r2SCAN+rVV10 predicts that bismuth-V has a mass density of 11.36 g/cc, a decomposition energy (negative if stable) of 187 meV/atom, a crystal binding energy relative to isolated atoms of 2.36 eV/atom and a DOS(E$_{F}$) of 0.62 per eV per atom. Experiment gives Bi (R-3m) a density of 9750 kg/m³ (at STP) and a cohesive energy of 2.15 eV per atom (0 K).
DFT (r2SCAN) predicts that Sr$_{2}$CuFeO$_{3}$S [P4/nmm, tetragonal] has an average volume per atom of 14.8 Å3/atom.
r2SCAN+U predicts that MgV$_{5}$O$_{10}$ [P1, triclinic] has a formation energy per atom of -2.52 eV/atom.
r2SCAN+rVV10 predicts that Ba$_{8}$O$_{7}$(311) surface [Fm$\bar{3}$m, cubic] has an E$_{surf}$ of 0.56 J/m^2.
hybrid DFT (HSE06) predicts that Y$_{6}$MnSi$_{2}$S$_{14}$ [P3, trigonal] has a theoretical electronic band gap of 2.49 eV.
DFT (r2SCAN) gives ScNi$_{4}$As$_{2}$(111) surface [P4$_{2}$/mnm, tetragonal] (spin polarization neglected) an E$_{surf}$ of 1.64 J/m^2.
hybrid DFT (HSE06) predicts that SrLaMgTaO6 [P21] (carriers: electrons) has a m$_{e}$* (HSE06, lightest direction) of 1.56 m_e, an effective mass m* of electrons along the axis of largest mass from the HSE06 hybrid functional of 4.06 m_e, an assured electron density-of-states effective mass (HSE06) of 2.11 m_e, a HSE06 conduction-band complexity factor of 0.9, an assured n-type complexity factor calculated with the HSE06 hybrid functional of 0.9 and a min[E$_{CB2}$(k) − E$_{CB1}$(k)] for k near the CBM (HSE06) of 0.07 eV.
HSE06 with spin-orbit coupling gives Ag$_{2}$InAlTe$_{4}$ [I$\bar{4}$, tetragonal] a signed inversion gap at the HSE06 level (positive if normal, negative if inverted) of 1.18 eV, an E$_{g}$ (HSE06+SOC) of 1.18 eV and a HSE06 topological band gap of 0.00 eV.
a fit to the RPA's screening (on r2SCAN's bands) predicts that wurtz-stannite Ag2HgGeS4 [Pmn21] has a screening parameter of 1.24 Å⁻¹.
a thermal average over PBEsol's bands (fitted to HSE06's) gives InGeO$_{3}$ [C2/m, monoclinic] (carriers: electrons) a m*$_{cond}$ (electrons, HSE06 bands) of 0.468 m_e.
DD-RSH-CAM with spin-orbit coupling predicts that Mg$_{4}$ZnSe$_{5}$ [R3m, rhombohedral] has a theoretical electronic band gap of 3.83 eV.
PBEsol+U predicts that Magnéli phase tetravanadium heptoxide has a high-frequency dielectric constant of 12.34, a frequency of the lowest-lying optical mode of 158 cm^-1, an ω$_{max}$(Γ) with LO–TO splitting of 724 cm^-1, a greatest of the three principal refractive indices of 4.00 and a largest principal value of Z*(V) of 6.44 e.
Meep, on r2SCAN with the gap of HSE06 gives CuMgO2 [C2/m] a wire grid polarizer contrast ratio at 248 nm of 7.6 dB and a wire-grid polarizer transmittance at 248 nm of 72 %.
r2SCAN+rVV10 predicts that Li2SnSe3 [Cmc21] has a magnetic moment per atom of 0.00 Bohr magnetons per atom.
DFT (r2SCAN) predicts that LiSc$_{2}$Mg$_{8}$ [C2/m, monoclinic] has a formation energy per atom of -0.01 eV/atom.
r2SCAN+rVV10 gives the (10-1) surface of Tl3S2 [Pm] an E$_{surf}$ of 0.29 J/m^2.
DFT (r2SCAN) gives Mo$_{3}$Al$_{2}$C(310) surface [P4$_{1}$32, cubic] an E$_{surf}$ of 2.38 J/m^2.
MPB, on r2SCAN with the gap of HSE06 predicts that tantalum pentoxide (Ta$_{2}$O$_{5}$) [C2, monoclinic] has a shortest wavelength with anomalous dispersion in a waveguide of 551 nm.
ensemble Monte Carlo (on r2SCAN's valleys corrected by HSE06, with an input set by hand) gives ZnGeAsP [Cc, monoclinic] (bands: hse06, direction: fastest, kelvin: 300, field: 100, length: 50, height: 0.225) (remark: with an input chosen by hand) a peak electron drift velocity of 1.311 10⁷ cm/s, an electric field to reach 90% of the maximum electron drift velocity of 8.6 kV/cm, a percentage fall in electron velocity from its maximum on doubling the field of 15 %, an electron drift velocity under an applied field of 100 kV/cm of 0.77 10⁷ cm/s, a mean electron energy ⟨E⟩ (F = 100 kV/cm) of 0.391 eV and an average electron velocity over the first 50 nm at 100 kV/cm of 2.17 10⁷ cm/s.
DFT (r2SCAN) predicts that LaPdSiH [P-6m2] has a modulus of elasticity in shear of 48 GPa and a Young's modulus of 125 GPa.
AMSET (on HSE06's bands) predicts that CdGa4Sb4Se [R3m] (wavelength: 940, thickness: 600, diameter: 5, bias: 1.2, gap: HSE06, bands: hse06, hole mobility: 45) (remark: with an input set by hand) has an electron drift mobility in the photodiode of 7299.1 cm² V⁻¹ s⁻¹.
r2SCAN, intrinsic part, bands filled at 300 K predicts that MgAg$_{5}$ [P$\bar{6}$2m, hexagonal] has a collinear spin Hall conductivity from r2SCAN with spins parallel to the spin current of 25 ħ/e S/cm and a r2SCAN SHC of 100 ħ/e S/cm.
DFT (r2SCAN) gives Nd$_{6}$Zn$_{5}$ [Immm, orthorhombic] a width of the hyperbolic energy window of 0.00 eV, a chroma C* of 3, a L* of 80, a colour coordinate a* of -1, a CIE 1976 colour parameter b* of 3 and a minimum plasma frequency over polarization directions of 2.72 eV.
DFT (r2SCAN) predicts that La2Ga2Si3 [C2/m] has a formation energy per atom of -0.56 eV/atom.
hybrid DFT (HSE06) predicts that Rb$_{2}$AgScBr$_{6}$ [Fm$\bar{3}$m, cubic] has a theoretical E$_{g}$^dir of 4.29 eV.
the bands' velocities (r2SCAN, with PBEsol's spin-orbit correction) gives PtTe [R-3m] a plasma energy ħω_p (r2SCAN) of 5.43 eV.
r2SCAN+DMFT at 600 K with J = 1.4 eV and a fixed double counting predicts that MnNiSi$_{2}$ [P2$_{1}$, monoclinic] (j: 1.4, double counting: fixed, bands: r2scan, kelvin: 600) has a relative change in ρ at one-tenth of the assumed scattering rate of 0.00 % and a paramagnetic-state electron thermal conductivity at 600 K from dynamical mean-field theory of 4.81 W/m·K.
Boltzmann equation in r2SCAN+U predicts that LaMoO$_{3}$ [Pnma, orthorhombic] (temperature: 300) has a mean relative phonon linewidth at 300 K (BTE, r2SCAN+U) of 2.20 % and a coherence fraction κ$_{C}$/κ$_{L}$ at 300 K (r2SCAN+U, BTE) of 7.11 %.
Boltzmann equation in PBEsol predicts that CdSiP2 [I-42d] (temperature: 300, grain: 20) has a directionally averaged lattice thermal conductivity κ$_{l}$ at 300 K from the phonon BTE with PBEsol force constants of 11.96 W/m·K, a smallest principal value of the PBEsol BTE lattice thermal conductivity tensor at 300 K of 11.15 W/m·K, a κ$_{L}$,max/κ$_{L}$,min at 300 K from the PBEsol phonon BTE of 1.11, a mean frequency-normalised phonon broadening at 300 K from Boltzmann transport with the PBEsol functional of 0.90 %, a κ$_{C}$/(κ$_{P}$ + κ$_{C}$) at T = 300 K (PBEsol phonon BTE) of 0.83 % and an average lattice thermal conductivity for a grain size of 20 nm at 300 K (BTE, PBEsol) of 1.95 W/m·K. In experiments on it, the thermal conductivity is 13.6 W/(m K) (295 K).
DFT (r2SCAN) gives HfNiBi [Pmma] a mass density of 11.01 g/cc, a decomposition energy (negative if stable) of -55 meV/atom, a crystal binding energy relative to isolated atoms of 4.83 eV/atom and a DOS(E$_{F}$) of 0.50 per eV per atom.
r2SCAN+U gives ScWO$_{4}$ [Cmmm, orthorhombic] a mass density of 6.93 g/cc and a decomposition energy (negative if stable) of -14 meV/atom.
DFT-PBEsol predicts that HfTi$_{2}$ [P6/mmm, hexagonal] has a formation energy per atom of -0.01 eV/atom.